According to HSE06+D3, TiClI3 (space group P6_3mc) has a calculated minimum direct band gap of 2.939 eV.
At the r2SCAN level, Cs4Li4Te3S (space group I4mm) shows a calculated minimum direct band gap of 2.703 eV.
According to HSE12, ZnC4H4Se4 (space group C2) has a calculated minimum direct band gap of 2.909 eV.
At the r2SCANh level, Ge2Si (space group P-3m1) ((0001) in-plane biaxial strain of +1.5%, no out-of-plane cell relaxation) shows a calculated minimum direct band gap of 0.965 eV.
According to HSE06, Mg3ZnO4 (space group Pm-3m) has a calculated minimum direct band gap of 5.185 eV.
At the TASK level, KNa2CuO2 (space group I4/mmm) shows a calculated minimum direct band gap of 3.400 eV.
At the HSE06 level, ScInN2 (space group P3m1) (at 8 GPa) shows a calculated minimum direct band gap of 2.678 eV.
According to HSE06, Sn2Ge2SSe3 (space group R3m) (ε_[11-20] = +1.5%, uniaxial) has a calculated minimum direct band gap of 0.438 eV, a strain energy of 0.942 meV atom⁻¹ and a uniaxial tensile stress (negative in compression) of 0.818 GPa.
At the HSE06 level, Mg2Pb3S5 (space group R-3m) (ε_[1-100] = -2%, uniaxial) shows a calculated minimum direct band gap of 1.414 eV, a strain energy of 2.072 meV atom⁻¹ and a uniaxial tensile stress (negative in compression) of -1.454 GPa.
At the GW (G0W0 from r2SCAN) level, InGaAlAs3 (space group C222_1) shows a calculated minimum direct band gap of 1.520 eV.
At the OFR2 level, KSrRhF6 (space group P312) ((11-20)-plane biaxial strain: +0.5%) shows a calculated minimum direct band gap of 2.220 eV.
According to WC+SOC, AgAlSe2 (silver aluminum diselenide) (space group P-4m2) has a calculated minimum direct band gap of 0.593 eV. In the lab, AgAlSe2 (chalcopyrite, I-42d) shows a band gap of 2.55 eV.
At the PBEsol level, InAl2NP2 (space group Imm2) (-1.5% biaxial strain in the (001) plane) shows a calculated minimum direct band gap of 0.814 eV.
At the r2SCAN level, Na4HCl2Br (space group P2/m) shows a calculated minimum direct band gap of 4.491 eV.
According to PBEsol+D3, Cs2CdO2 (space group I4/mmm) (with the lattice vectors of Rb2CdO2) has a calculated minimum direct band gap of 1.895 eV.
At the HSE06 level, CsHS (cesium hydrogen sulfide) (space group P2_1/m) shows a calculated minimum direct band gap of 4.232 eV.
At the revTPSS level, chalcopyrite CuBSe2 (space group I-42d) (-3% uniaxial strain along [001]) shows a calculated minimum direct band gap of 1.248 eV.
At the HSE06+D3 level, Hf2ZrSSe5 (space group Cm) ((001)-plane biaxial strain: -1%) shows a calculated minimum direct band gap of 1.984 eV, a strain energy of 2.420 meV atom⁻¹ and a ⟨σ∥⟩ (tension positive) of -1.466 GPa.
According to HSE06, Sc2Te3 (scandium(III) telluride) (space group C2/c) (external pressure of 4 GPa) (remark: doubtful) has a calculated minimum direct band gap of 0.915 eV.
At the HSE06 level, BaPtSeO6 (space group P312) (with the lattice vectors of BaPtTeO6) shows a calculated minimum direct band gap of 3.338 eV.
At the RS-DDH level, ZnTe (zinc telluride) (space group P6_3mc) (external pressure of 1 GPa) shows a calculated minimum direct band gap of 2.196 eV. When ZnTe (F-43m) at ambient pressure is measured, the band gap is 2.39 eV (2 K).
At the LDA level, KCuCl2 (space group R-3m) shows a calculated minimum direct band gap of 3.344 eV.
According to HSE06, CaAl2ZrO6 (space group R3) has a calculated minimum direct band gap of 6.119 eV.
According to HSE06, MgSiO3 (space group R3c) has a calculated minimum direct band gap of 7.593 eV and an orientationally averaged effective hole mass (harmonic average) of 1.624 m0. In experiments on MgSiO3 (enstatite, Pbca), the band gap is 8.8 eV (300 K, normal-incidence specular reflectance).
According to PBEsol, B2 barium telluride has a calculated minimum direct band gap of 0.926 eV.
At the SOGGA11-X level, LiSi2P3 (space group Imm2) ([001], [100] shear strain component = +1.5%) shows a calculated minimum direct band gap of 2.623 eV, a strain energy of 0.730 meV atom⁻¹ and a shear stress of 0.820 GPa.
At the B3LYP level, w-aluminum nitride shows a calculated minimum direct band gap of 6.221 eV. Experimentally, AlN (P63mc) has a band gap of 6.2 eV (2H, direct).
According to HSE06, NiAs-type magnesium selenide (space group P6_3/mmc) ((0001)-plane biaxial strain: -1.5%) has a calculated minimum direct band gap of 3.531 eV, a strain energy of 4.547 meV atom⁻¹ and a ⟨σ∥⟩ (tension positive) of -2.466 GPa. In the lab, unstrained MgSe (zincblende, F-43m) shows a band gap of 4.0 eV.
At the HSE06 level, ScCuS2 (space group R3m) shows a calculated minimum direct band gap of 2.664 eV. In the lab, ScCuS2 (P3m1) shows a smallest direct gap of 2.3 eV (optical absorption).
According to rVV10+U, RbCuO (space group I4/mmm) has a calculated minimum direct band gap of 1.513 eV.
According to RS-DDH, BaTiN2 (space group P4/nmm) (on the lattice of BaHfN2) has a calculated minimum direct band gap of 2.139 eV.
At the DD-RSH-CAM level, CsKLi2S2 (space group P4mm) (on the lattice of CsKLi2Se2) shows a calculated minimum direct band gap of 4.137 eV.